{"formula": "KGe5As5P2", "sg": "Pmc21, No. 26", "xc": "r²SCAN+rVV10", "remark": "without LO-TO splitting", "top zone-centre optical mode [1/cm]": 378}
{"formula": "CsTlCl2", "sg": "Fm-3m", "xc": "r²SCAN+rVV10", "remark": "without LO-TO splitting", "top zone-centre optical mode [1/cm]": 137}
{"formula": "tin tungstate", "sg": "I41/a, No. 88", "xc": "r²SCAN", "remark": "without LO-TO splitting", "top zone-centre optical mode [1/cm]": 900, "experiment": "SnWO4 (Pnna): highest zone-centre phonon 778 cm⁻¹ (powder, micro-Raman spectroscopy)"}
{"formula": "LiSnBr3", "sg": "R3c, No. 161", "xc": "r²SCAN", "remark": "without LO-TO splitting", "top zone-centre optical mode [1/cm]": 253}
{"formula": "LiSrN", "sg": "Pnma, No. 62", "xc": "r²SCAN", "remark": "without LO-TO splitting", "top zone-centre optical mode [1/cm]": 590}
{"formula": "Cd3I4Cl2", "sg": "Pmmn, No. 59", "xc": "r²SCAN+rVV10", "remark": "without LO-TO splitting", "top zone-centre optical mode [1/cm]": 220}
{"formula": "thorium nitride bromide", "sg": "P4/nmm, No. 129", "xc": "r²SCAN", "remark": "relaxed again to a c axis 8% longer than its try's; without LO-TO splitting", "top zone-centre optical mode [1/cm]": 581}
{"formula": "PaReO6", "sg": "R-3, No. 148", "xc": "r²SCAN", "remark": "without LO-TO splitting", "top zone-centre optical mode [1/cm]": 960}
{"formula": "Li3Sn2Cl7", "sg": "P1, No. 1", "xc": "r²SCAN+rVV10", "remark": "without LO-TO splitting", "top zone-centre optical mode [1/cm]": 379}
{"formula": "GeBr2", "sg": "Pnma", "xc": "r²SCAN", "remark": "without LO-TO splitting", "top zone-centre optical mode [1/cm]": 235}
{"formula": "ice XIc (water)", "xc": "r²SCAN", "remark": "without LO-TO splitting", "top zone-centre optical mode [1/cm]": 3377, "experiment": "H2O (I41/amd): highest zone-centre phonon 3477 cm⁻¹ (powder, 100 K, Raman scattering)"}
{"formula": "LiBeP", "sg": "P4/nmm, No. 129", "xc": "r²SCAN", "remark": "without LO-TO splitting", "top zone-centre optical mode [1/cm]": 632}
{"formula": "Rb2LiSc(BO3)2", "sg": "P-3m1, No. 164", "xc": "HSE06", "remark": "without LO-TO splitting", "top zone-centre optical mode [1/cm]": 1176}
{"formula": "NaBiSe2", "sg": "C2/c, No. 15", "xc": "r²SCAN", "remark": "without LO-TO splitting", "top zone-centre optical mode [1/cm]": 170}
{"formula": "tantalum oxyphosphate", "sg": "Cc, No. 9", "xc": "r²SCAN", "remark": "without LO-TO splitting", "top zone-centre optical mode [1/cm]": 1171}
{"formula": "tetragonal thallium monoselenide", "xc": "r²SCAN+rVV10", "remark": "without LO-TO splitting", "top zone-centre optical mode [1/cm]": 197}
{"formula": "KNbWO6", "sg": "P2, No. 3", "xc": "r²SCAN", "remark": "without LO-TO splitting", "top zone-centre optical mode [1/cm]": 971}
{"formula": "CaLaInBr6", "sg": "P-6, No. 174", "xc": "r²SCAN", "remark": "without LO-TO splitting", "top zone-centre optical mode [1/cm]": 158}
{"formula": "Cs2Hf2TaF15", "sg": "P4/m, No. 83", "xc": "r²SCAN", "remark": "without LO-TO splitting", "top zone-centre optical mode [1/cm]": 705}
{"formula": "Sr2ZrTeO6", "sg": "C2/m, No. 12", "xc": "r²SCAN", "remark": "without LO-TO splitting", "top zone-centre optical mode [1/cm]": 708}
{"formula": "LiAgSn2Te3", "sg": "R3m, No. 160", "xc": "r²SCAN+rVV10", "remark": "without LO-TO splitting", "top zone-centre optical mode [1/cm]": 294}
{"formula": "silver oxalate", "sg": "C2/m, No. 12", "xc": "r²SCAN+D4", "remark": "without LO-TO splitting", "top zone-centre optical mode [1/cm]": 1648}
{"formula": "LiCaLaN2", "sg": "P3m1, No. 156", "xc": "r²SCAN+rVV10", "remark": "without LO-TO splitting", "top zone-centre optical mode [1/cm]": 521}
{"formula": "Na2AuSb", "sg": "Cmcm, No. 63", "xc": "r²SCAN+rVV10", "remark": "without LO-TO splitting", "top zone-centre optical mode [1/cm]": 205}